First-principles data

Compound, Symmetry, System, lab value, Method, Theoretical band gap [eV]
PbO, -, "nanosheet, +3% in-plane uniaxial strain perpendicular to the shortest lattice vector", -, rSCAN, 2.90
Ti2SSe3, -, sheet, -, r²SCAN, 0.67
ScZn2Se3F, "P-6m2, no. 187", pressurized to 8 GPa, -, GW (G0W0 from PBE), 2.02
Ge3N4, I-43d, -, -, HSE06, 2.96
InGaN2, P-4m2, -2% uniaxial strain along [100], "In0.5Ga0.5N (alloy, wurtzite, P63mc): band gap 1.75 eV (film, 295 K, optical absorption)", HSE06@PBE, 1.10
ZnSn2GeO4, "Cm, no. 8", -, -, rev-vdW-DF2, 1.15
YAlN2, "R-3m, no. 166", -, -, PBE0@PBE, 2.46
HfZrTi2N4, Cmmm, "+4.5% biaxial strain in the (001) plane, other dimensions held", -, PBE, 0.00
CuMgHBr2, "P2/m, no. 10", -, -, PBEsol0, 3.82
AlB3N4, "P-43m, no. 215", -, -, HSE06@PBE, 4.99
LiNbO2, P63/mmc, -, -, HSEsol, 2.39
rhombohedral BaTiO3, -, uniaxially strained by -1.5% along [0001], "unstrained BaTiO3 (perovskite, P4mm): band gap 3.3 eV (approximate)", GW (G0W0 from PBE), 3.65
Ti2Ga, "P6_3/mmc, no. 194", uniaxially strained by +2% along [11-20], -, PW91, 0.00
In3AlP4, "Cm, no. 8", -, "In3AlP4 (alloy, P63mc): band gap 2.05 eV (nanostructure, 300 K, cathodoluminescence)", r²SCAN, 1.58
CuAu-I-type Ga2AsSb, -, -, "GaAs0.5Sb0.5 (alloy, F-43m): band gap 0.81 eV", HSE06+D3(BJ), 0.69
Pb2ZnI6, "P3m1, no. 156", using the Pb2CdI6 cell parameters, -, HSE06@PBE, 2.22